How well do first-principles methods describe KMnO4 (Pnma)?

### Cohesive energy
| source | value | notes |
|---|---|---|
| DFT-r2SCAN | 4.13 eV/atom | calculated |
| r²SCAN+rVV10 | 4.22 eV/atom | calculated |
| measured | 2203.8 kJ/mol, or 3.8068 eV per atom | enthalpy of atomisation at 298.15 K |

### Formation energy
| source | value | notes |
|---|---|---|
| DFT-PBEsol | -1.567 eV/atom | calculated |
| DFT-HSE06 | -1.068 eV/atom | calculated |
| DFT-r2SCAN | -1.561 eV/atom | calculated |
| r²SCAN+U | -1.362 eV/atom | calculated |
| r²SCAN+U+rVV10 | -1.336 eV/atom | calculated |
| r²SCAN+rVV10 | -1.595 eV/atom | calculated |
| measured | -837.2 kJ/mol, or -1.446 eV/atom | formation enthalpy, 298.15 K |
| measured | -813.4 kJ/mol, or -1.405 eV/atom | formation enthalpy, 298 K |
| measured | -813 kJ/mol, or -1.4 eV/atom | formation enthalpy, 298 K |
| measured | -837 kJ/mol, or -1.45 eV/atom | formation enthalpy, 298 K |

### Volume
| source | value | notes |
|---|---|---|
| PET-MAD-S 1.6 (machine-learned potential) | 15.74 Å³/atom | calculated |
| DFT-PBEsol | 15.83 Å³/atom | calculated |
| DFT-HSE06 | 16.79 Å³/atom | calculated |
| DFT-r2SCAN | 15.65 Å³/atom | calculated |
| r²SCAN+U+rVV10 | 14.98 Å³/atom | calculated |
| r²SCAN+U | 15.64 Å³/atom | calculated |
| r²SCAN+rVV10 | 14.97 Å³/atom | calculated |
| measured | 16.20 Å³/atom | diffraction |